Computed values

Crystal, Space group, System, Method, Remark, Result, expt.
PbCdSSe, "R3m, No. 160", "neutral S-site vacancy, simulation box of 28 atoms", r²SCAN+rVV10, -, calculated widest gap near the Fermi level 0.681 eV, -
SnSi5C6, "P31m, No. 157", -, HSE06@PBE, -, calculated widest gap near the Fermi level 3.340 eV; calculated gap between filled and empty levels 3.340 eV, -
Zn2SiGeAs4, "I-4, No. 82", "Al atom occupying a Si lattice site, substitution level 1/4", r²SCAN, -, calculated widest gap near the Fermi level 1.006 eV; calculated gap between filled and empty levels 0.000 eV, -
wurtzite GaN, -, -, HSE06@PBE, -, calculated widest gap near the Fermi level 2.920 eV; calculated gap between filled and empty levels 2.920 eV, band gap = 3.39 eV (300 K)
CsBr, "I4/mmm, No. 139", with -1.5% equibiaxial strain applied parallel to (001), PW91, -, calculated widest gap near the Fermi level 4.355 eV; calculated gap between filled and empty levels 4.355 eV, unstrained CsBr (Pm-3m): band gap = 7.18 eV
BiSbSeTe2, -, two-dimensional crystal, BLYP+D3, -, calculated widest gap near the Fermi level 0.851 eV; calculated gap between filled and empty levels 0.851 eV, -
MgZn3S4, Pmm2, "P substituting for S (next to 2 Mg and 2 Zn), under +3% of biaxial strain in the (001) plane, 25% P", HSE06, doubtful, calculated widest gap near the Fermi level 2.029 eV; net spin moment of the cell 0.111 μB; largest spin moment on one atom 0.022 μB, "Zn0.75Mg0.25S (alloy, P63mc): band gap = 3.95 eV (film, 300 K, optical transmission)"
KRbSn2O3, "R-3m, No. 166", -, LDA, -, calculated widest gap near the Fermi level 1.248 eV; calculated gap between filled and empty levels 1.248 eV, -
Ti2Pt2SiGe, "P-4m2, No. 115", -, r²SCAN+rVV10, -, calculated widest gap near the Fermi level 1.076 eV; calculated gap between filled and empty levels 1.076 eV, -
Zn2SSe, "R3m, No. 160", "Bi atom occupying a S lattice site (site 2 of 2), substitution level 1/8", AM05, "doubtful: the moment doesn't fit the electron count, so bands are partly filled on this k-mesh", calculated widest gap near the Fermi level 0.645 eV; calculated gap between filled and empty levels 0.000 eV, -
Ba2HfO4, "I4/mmm, No. 139", -, PBE, -, calculated widest gap near the Fermi level 3.477 eV; calculated gap between filled and empty levels 3.477 eV, -
WMoS2Se2, P3m1, "Cl substituting for S (next to 3 W), under +1.5% of biaxial strain in the (0001) plane, 1 in 8", WC, -, calculated widest gap near the Fermi level 0.475 eV; calculated gap between filled and empty levels 0.000 eV, "WMoS2Se2 (alloy, P63/mmc): optical gap = 1.74 eV (nanostructure, UV-Vis absorbance)"